Calculated properties

Crystal, Space group, Case, Theory, Result, measured
orthorhombic LaHfNO2, "Pmma, no. 51", at 9 GPa, revTPSS, direction-averaged hole mass mh (harmonic mean) 0.559 m_0, -
ceria (CeO2), "Fm-3m, no. 225", +0.5% biaxial strain in the (001) plane, PET-OMat-S+D3(BJ) (machine-learned potential), atomic volume 13.4 Å³ per atom, "unstrained CeO2 (Fm-3m): volume = 13.18 Å³/atom (298 K, diffraction)"
Cu2CdSnO4, P-3m1, +0.8% biaxial strain in the (11-20) plane, DFT (LDA), calculated band-gap energy 0.00 eV, -
Hf3SnO8, P4/mmm, -, DFT-PBEsol, direction-averaged hole mass mh (harmonic mean) 0.858 m_0, -
zinc-blende AlP, "F-43m, no. 216", -1% biaxial strain in the (110) plane, MACE-MPA-0 (machine-learned potential), strain-induced change in total energy 2.378 meV/atom; average in-plane stress (tensile positive) -1.847 GPa, -
monoclinic CrBiMoSb3, "Pm, no. 6", "+2.4% uniaxial strain along [100], other dimensions held", MACE-MPA-0 (machine-learned potential), strain-induced change in total energy 4.708 meV/atom; σ_uniaxial (tensile > 0) 2.558 GPa, -
B2 RuAl, "Pm-3m, no. 221", -, DFT-PBE, density of states N(E) averaged over approximately EF ± 0.2 eV 0.806 states/eV per atom; average vF 5.483 10⁵ m/s; modulus of rigidity (Hill average) 107.8 GPa; Hill-averaged Young's modulus 275.1 GPa; elastic constant C11 318.9 GPa; elastic constant C12 146.7 GPa, "shear modulus = 106 GPa (polycrystal, experimental column of Table 8), Young's modulus = 267 GPa"
Ag4AsF, R-3m, on the lattice of Na4AsF, DFT-PBEsol, calculated band-gap energy 0.00 eV, -
LaFeO3, P3m1, -, DFT-PBE, formation energy -2.09 eV per atom, LaFeO3 (Pnma): formation enthalpy = -1351 kJ/mol (compiled experimental thermochemistry)
cubic FeCo2Ge, "Fm-3m, no. 225", on the lattice of FeCo2In, DFT-PBEsol, average vF 3.600 10⁵ m/s; maximum atom-resolved spin moment 2.920 μB, -
VSe2, -, "2D sheet, +2% biaxial strain in its plane", DFT-PBEsol, EA 5.47 eV, -
Cd4Hg2SeS5, P3m1, +1.5% biaxial strain in the (11-20) plane, PET-OMAD-S+D3(BJ) (machine-learned potential), strain-induced change in total energy 2.755 meV/atom; average in-plane stress (tensile positive) 1.212 GPa, -